Simulation summary

compound, space group, case, functional, remark, result, lab value
AuTe₂Cl, "P1, triclinic", -, r2SCAN+D3(BJ), -, volume 28.2 Å³ per atom, AuTe2Cl (Cmcm): volume = 26.16 Å³/atom (diffraction)
Pb₄SnS₅, "C2/m, monoclinic", "(110) surface, 7.8 Å thick layer", HISS+SOC, -, calculated band gap 1.76 eV, "bulk Pb0.8Sn0.2S (alloy, Pnma): band gap = 1.22 eV (295 K, diffuse reflectance)"
Mg₂GeO₄, "Pbam, orthorhombic", "(010) surface, 4.5 Å thick layer", HSE06, -, electron affinity 2.35 eV, -
TiAlV₂C₄, "C2/m, monoclinic", -, PBEsol, -, energy of formation -0.38 eV per atom, -
Sc₄Ir₂Si, "R-3m, rhombohedral", "(10-11) surface, 15.4 Å thick layer", HSE06, doubtful: it includes the strain energy of another functional's geometry, surface energy 1.73 J/m², -
In₃Al₃N₄P₂, "P1, triclinic", "Ge on the P site (Ge_P) (next to 4 Al), 1 in every 4 substituted", r2SCAN, -, lattice constant a 3.430 Å; lattice constant b 5.939 Å; lattice constant c 9.566 Å; mean distance from the doped site to its 4 nearest neighbours 2.438 Å; change in volume per atom 0.886 %, -
In₂GaAl₂As₅, "C2, monoclinic", "(100) surface, 9.2 Å thick layer", optB88-vdW, doubtful: it includes the strain energy of another functional's geometry, surface energy 0.88 J/m², -
Ir₄Pt₅, "I4/mmm, tetragonal", -, PET-OMat-S (machine-learned potential), -, energy of formation 0.06 eV per atom, -
BaAg₂InSe₄, "I-42m, tetragonal", "(100) surface, 3.6 Å thick layer", HSE06, -, calculated band gap 0.00 eV, -
Rb₂NaCrF₆, "Fm-3m, cubic", "Sr on the Rb site (Sr_Rb), 1 in every 6 substituted", r2SCAN, -, calculated widest gap near the Fermi level 2.256 eV; calculated gap between filled and empty levels 0.000 eV, -
CaSnO3, R-3, "Ga substituting for Sn, 25% Ga", r2SCAN, -, net spin moment of the cell 1 μB; largest spin moment on one atom 0.179 μB, -
Ti4Co7Ge3Si3, R3m, "neutral Ge-on-Co antisite (6-fold site), 34-atom cell", r2SCAN, -, mean outward shift of the defect site's first shell of neighbours 0.109 Å; largest shift of a host atom 0.175 Å, -
B4PAs2Sb, R3m, "(11-20) surface, 6.8 Å film", LDA, -, calculated smallest direct gap 0.712 eV, -
Ti₂VGe₆, "C222, orthorhombic", "neutral Ge-site vacancy (v_Ge) (next to 5 Ge, 4 Ti and 1 V), simulation box of 36 atoms", vdW-DF3-opt2, -, density of states within about 0.4 eV of the Fermi level 0.538 states/eV per atom, -
ZrTiNb₂Mn₈, "P3m1, trigonal", -, LAK, doubtful: it includes the strain energy of another functional's geometry, energy of mixing from ZrNbMn4 and TiNbMn4 in the P-3m1 structure 245.3 meV/atom, -
Na2PtTe2, Cmc21, "(100) surface, 7.8 Å film", BEEF-vdW, -, ionization potential 4.64 eV, -
Rh₃Co₂Ru₂Ti, "Pmm2, orthorhombic", -, PBEsol, -, mean distance from Ru to its 12 nearest neighbours 2.645 Å, -
Ba₃GeO, "Pm-3m, cubic", -, AM05, -, longitudinal speed of sound in a polycrystal 3.755 km/s; transverse speed of sound in a polycrystal 2.226 km/s; elastic Debye temperature 234.5 K, -
ScAuSn, "P6₃mc, hexagonal", "(10-10) surface, 3.9 Å thick layer", HSEsol, -, calculated band gap 0.00 eV, -
Sn₂Pb₁₉S₁₅Se₆, "P1, triclinic", pair in the close arrangement, CHGNet 0.3.0 (machine-learned potential), -, interaction energy of the pair (negative for attraction) 0.006 eV, -
Au4In7Bi, P-43m, "Sb substituting for Bi, 1 in 4", PBEsol, -, substitution energy -0.07 eV, -
TlCNS, "Pbcm, orthorhombic", "(010) surface, 16.7 Å thick layer", r2SCAN, -, ionization potential 5.87 eV, -
WP2, Cmc21, "Cd substituting for W, 1 in 12", HSE12, -, density of states within about 0.4 eV of the Fermi level 0.125 states/eV per atom, -
Yb2Pd2In, P4/mbm, -, HSE06, -, density of states within about 0.4 eV of the Fermi level 0.376 states/eV per atom, -